1. SrMg2PtSi (space group I4mm), Ag substituting for Pt, 1 in 5: rMS-RPBEl density of states within about 0.4 eV of the Fermi level 0.401 states/eV per atom
2. Ti2Ta2Co (space group I4/mmm), neutral Co-on-Ta antisite, 25-atom cell, from the pure elements: BEEF-vdW (remark: doubtful: it includes the strain energy of another functional's geometry) defect formation energy -0.93 eV
3. LaFeAl₄ (space group Pmma), (001) facet, 20.7 Å film: optPBE-vdW density of states within about 0.2 eV of the Fermi level 0.660 states/eV per atom
4. Sr8Ag (space group I4/mmm), (001) surface, 6.6 Å film: HSE06 hybrid DFT density of states within about 0.2 eV of the Fermi level 0.935 states/eV per atom
5. CoSn2 (space group I4/mcm): DFT (PBEsol) lattice constant a 6.278 Å, lattice constant c 5.401 Å, density 9.248 g/cm³, mean distance to the nearest neighbour 2.701 Å, shortest distance between two atoms 2.700 Å; vs measured: a = 6.361, c = 5.45 Å (tetragonal)
6. Hf₅SSe₈Te (space group Cm): r²SCAN+D3(BJ) (remark: doubtful) mean electron mass 0.50 m_e
7. Ti2NiAl3 (space group P63/mmc), (10-10) surface, 4.4 Å film: HSE06 hybrid DFT (remark: doubtful: it includes the strain energy of another functional's geometry) surface energy 1.84 J/m2
8. KAg₃ZrS₄ (space group P4̄3m): DFT-LDA mean electron mass 0.31 m_e
9. Y8Ag2Ga, (100) film, about 8 Å thick (on the ordered crystal's own axes), with Cu for the outermost Ag: DFT-LDA calculated band gap 0.00 eV
10. Mg₂CoIrSn₂ (space group P4̄m2): HSE06 hybrid DFT calculated band gap 0.00 eV
11. CsAuI₄O₁₂ (space group C2), neutral I vacancy (site 2 of 2), 36-atom cell: DFT-LDA (remark: doubtful) calculated widest gap near the Fermi level 0.831 eV; vs measured: undoped CsAuI4O12 (C2): band gap = 2.6 eV
12. TiRu2Si (space group Fm-3m), (110) surface, 18.9 Å film: HISS density of states within about 0.2 eV of the Fermi level 0.136 states/eV per atom
13. Mn₅BGe₃ (space group P6₃/mcm), neutral B antisite on the Mn site (8-fold site), 36-atom cell, from the pure elements: r2SCAN meta-GGA defect formation energy 3.00 eV
14. IrCo₃Al₄ (space group P4/mmm), neutral Al antisite on the Co site (site 3 of 3), 32-atom cell, from the pure elements: DFT (PBEsol) defect formation energy 1.72 eV
15. Ti₂ZnGe₃, (110)-oriented film, about 8 Å thick (on the ordered crystal's own axes), with Zr for the outermost Ti: HSE06 hybrid DFT work function 3.93 eV
16. Sr2SnO4 (space group P42/ncm), Hf substituting for Sn, 1 in 4: HSE06 hybrid DFT substitution energy -5.77 eV